crystal	space group	method	result	experimental value
NaBi(BO3)2	R-3c	HSE06	theoretical band gap 3.17 eV	-
Cs$_2$Ta$_3$I$_6$Cl$_3$	#12	HSE06	theoretical least direct gap 1.74 eV; theoretical band gap with spin-orbit coupling 1.63 eV	-
Ni$_2$Si	#189	r²SCAN	volume 10.7 Å³/atom	Ni2Si (P63/mmc): volume 10.22 Å³/atom (diffraction)
Na$_3$Ni$_2$RuO$_6$	#12	r²SCAN+U	density 5.06 g/cm³; energy above competing phases -21 meV/atom	-
K3(B12H12)I	R-3m	G0W0 with spin-orbit coupling	theoretical band gap 7.23 eV	-
Mn3Co6Sn2Sb	Immm	r²SCAN	volume 13.2 Å³/atom	-
Mg$_6$PtO$_8$	#65	r²SCAN	density 5.13 g/cm³; energy above competing phases 45 meV/atom; cohesive energy 5.06 eV/atom	-
VCo$_5$Pt$_2$	#38	r²SCAN	formation energy -0.20 eV/atom	-
CuMnBr$_4$	#82	r²SCAN+U+rVV10	density 4.20 g/cm³; energy above competing phases 92 meV/atom	-
Be$_2$Al$_2$O$_5$	#15	PBE	volume 8.2 Å³/atom	-
Cs$_4$RbCl$_5$	#63	PBE	density 2.51 g/cm³; energy above competing phases 40 meV/atom; cohesive energy 3.04 eV/atom	-
Ca5Si2N6	Cm	HSE06	theoretical least direct gap 3.97 eV	-